{"compound": "CaLaSn", "space_group": "P63/mmc", "method": "DFT-r2SCAN", "density of states N(E) averaged over approximately E_F ± 0.4 eV [states/eV per atom]": 0.656}
{"compound": "Hf2WTi2C5", "space_group": "R3m", "system": "B substituting for C (site 1 of 5), 20% B", "method": "DFT-PBEsol", "density of states N(E) averaged over approximately E_F ± 0.4 eV [states/eV per atom]": 0.302}
{"compound": "ordered NbS1.5Se0.5", "space_group": "P3m1", "system": "V_{Se}× center, periodic cell with 24 atoms", "method": "PBE+D3(BJ)", "remark": "doubtful", "density of states N(E) averaged over approximately E_F ± 0.4 eV [states/eV per atom]": 0.549}
{"compound": "rock-salt HfC", "space_group": "Fm-3m", "method": "DFT-r2SCAN", "density of states N(E) averaged over approximately E_F ± 0.4 eV [states/eV per atom]": 0.123, "Hill-averaged shear modulus G_H [GPa]": 194.5, "Hill-averaged Young's modulus [GPa]": 461.8, "stiffness matrix element C11 [GPa]": 516.2, "stiffness matrix element C12 [GPa]": 110.6, "stiffness matrix element C44 [GPa]": 189.2, "experimental value": "shear modulus 186 GPa (average shear modulus), Young's modulus 400 GPa (293 K), C11 500 GPa, C12 114 GPa (B1 NaCl, 298 K), C44 180 GPa (B1 NaCl, 298 K)"}
{"compound": "CoAl", "space_group": "R-3m", "system": "Al_{Co}× center, periodic cell with 32 atoms", "method": "DFT (LDA)", "density of states N(E) averaged over approximately E_F ± 0.4 eV [states/eV per atom]": 0.910, "spin polarisation of the electronic states near the Fermi level [%]": -17.68, "net spin magnetization integrated over the cell [μB]": 5.894, "maximum site-projected spin moment [μB]": 0.512}
{"compound": "Pd5GaAs", "space_group": "P4/mmm", "method": "DFT-PBEsol", "density of states N(E) averaged over approximately E_F ± 0.4 eV [states/eV per atom]": 0.188}
{"compound": "rhombohedral Sb", "space_group": "R-3m", "system": "Ge_{Sb} center, substitution level 1/32", "method": "DFT (LDA)", "remark": "doubtful", "density of states N(E) averaged over approximately E_F ± 0.4 eV [states/eV per atom]": 0.182}
{"compound": "HfWN2", "space_group": "P-6m2", "system": "O_{N} center, 25% O substitution", "method": "DFT (LDA)", "density of states N(E) averaged over approximately E_F ± 0.4 eV [states/eV per atom]": 0.383}
{"compound": "ZnAl2", "space_group": "P-3m1", "system": "Si_{Al} center (next to 12 Al), substitution level 1/16", "method": "DFT (LDA)", "density of states N(E) averaged over approximately E_F ± 0.4 eV [states/eV per atom]": 0.361}
{"compound": "YTiSi", "space_group": "P4/nmm", "method": "DFT-PBE", "density of states N(E) averaged over approximately E_F ± 0.4 eV [states/eV per atom]": 1.064}
{"compound": "NaCuAs", "space_group": "P63/mmc", "system": "neutral As vacancy, 24-atom cell", "method": "DFT (LDA)", "remark": "doubtful", "density of states N(E) averaged over approximately E_F ± 0.4 eV [states/eV per atom]": 0.398}
{"compound": "Pt2CdSn", "space_group": "P-6m2", "system": "Sn_{i}× center, periodic cell with 32 atoms", "method": "DFT-PBE", "density of states N(E) averaged over approximately E_F ± 0.4 eV [states/eV per atom]": 0.362}
{"compound": "orthorhombic NiGe", "space_group": "Pnma", "system": "(010) surface, 5.2 Å film", "method": "DFT (LDA)", "density of states N(E) averaged over approximately E_F ± 0.4 eV [states/eV per atom]": 0.576}
{"compound": "VMo2NbO8", "space_group": "Pmmm", "method": "DFT-PBEsol", "remark": "doubtful", "density of states N(E) averaged over approximately E_F ± 0.4 eV [states/eV per atom]": 0.569}
{"compound": "IrWO5", "space_group": "Amm2", "method": "revPBE", "density of states N(E) averaged over approximately E_F ± 0.4 eV [states/eV per atom]": 0.293}
{"compound": "IrCoPd2As2", "space_group": "Pmn21", "system": "Ni_{Pd} center (13-fold site), 12.5% Ni substitution", "method": "RPBE", "density of states N(E) averaged over approximately E_F ± 0.4 eV [states/eV per atom]": 0.466}